{"formula": "C2GeTi3", "sg": "P63/mmc", "xc": "LDA (VWN)", "density of states within about 0.4 eV of the Fermi level [states/eV per atom]": 0.318}
{"formula": "Al3As2Sb", "sg": "Imm2", "case": "+0.8% uniaxial strain along [100]", "xc": "DFT-HSE06", "calculated smallest direct gap [eV]": 1.823}
{"formula": "ordered Ta1.6Nb0.4Si", "sg": "C2/m", "xc": "r2SCAN+rVV10", "remark": "doubtful: the cells may differ in a second way, such as a distortion that only some of them made, so their differences needn't come from the stated change", "density of states within about 0.4 eV of the Fermi level [states/eV per atom]": 0.408}
{"formula": "AlGaIn3Sb5", "sg": "P1", "case": "P1 ordering, 40% unlike pairs", "xc": "DFT-HSE06", "remark": "doubtful: it includes the strain energy of another functional's geometry", "energy relative to the Cm order with 37% unlike pairs [meV/atom]": 0.345}
{"formula": "BiSbSe2Te", "sg": "R3m", "lab value": "BiSbSe2Te (alloy, R-3m): band gap 0.26 eV (5 K, onset of infrared transmittance)", "xc": "PBE0", "remark": "doubtful: the step to a band edge, which was taken from another method's bands, may not hold here", "calculated band gap [eV]": 0.6}
{"formula": "AuGaLi2", "sg": "F-43m", "xc": "DFT-PBEsol", "remark": "without LO-TO splitting", "highest zone-center phonon frequency [cm-1]": 403}
{"formula": "Ge2O6TaY", "sg": "Fm-3m", "xc": "DFT-PBEsol", "formation energy [eV/atom]": -2.0}
{"formula": "sodium bismuth sulfide (NaBiS2)", "sg": "I41/amd", "case": "(001) in-plane biaxial strain of +2%", "xc": "PET-MAD-S 1.6 (machine-learned potential)", "volume [Å³/atom]": 24}
{"formula": "Ga7PAs6", "sg": "R3m", "xc": "GFN1-xTB (tight binding)", "volume [Å³/atom]": 24}
{"formula": "Al5C3N", "sg": "P63/mmc", "lab value": "Al5C3N (P63mc): volume 11.22 Å³/atom (diffraction)", "xc": "DFT-PBE", "volume [Å³/atom]": 11}
{"formula": "PbZnTe2", "sg": "R-3m", "xc": "vdW-DF-cx", "density of states within about 0.2 eV of the Fermi level [states/eV per atom]": 0.149}
{"formula": "cesium strontium iodide (CsSrI3)", "sg": "P1", "xc": "PBE0@PBE", "calculated smallest direct gap [eV]": 5.537}
{"formula": "CRe2SiY", "sg": "Cmcm", "xc": "DFT-PBEsol", "calculated band gap [eV]": 0.0}
{"formula": "EuAgHg", "sg": "Pnma", "xc": "PBE+U", "formation energy [eV/atom]": -0.4}
{"formula": "yttrium niobate (YNbO4)", "sg": "P-4m2", "case": "10 GPa", "xc": "DFT-r2SCAN", "remark": "doubtful", "mean electron effective mass [m_e]": 0.67}
{"formula": "TiRe7", "sg": "P2/m", "xc": "DFT-r2SCAN", "density [g/cm³]": 18.90, "mean distance to the nearest neighbour [Å]": 2.645, "lattice constant a [Å]": 2.707, "lattice constant b [Å]": 8.703, "lattice constant c [Å]": 5.128, "β of the conventional cell [°]": 100.7}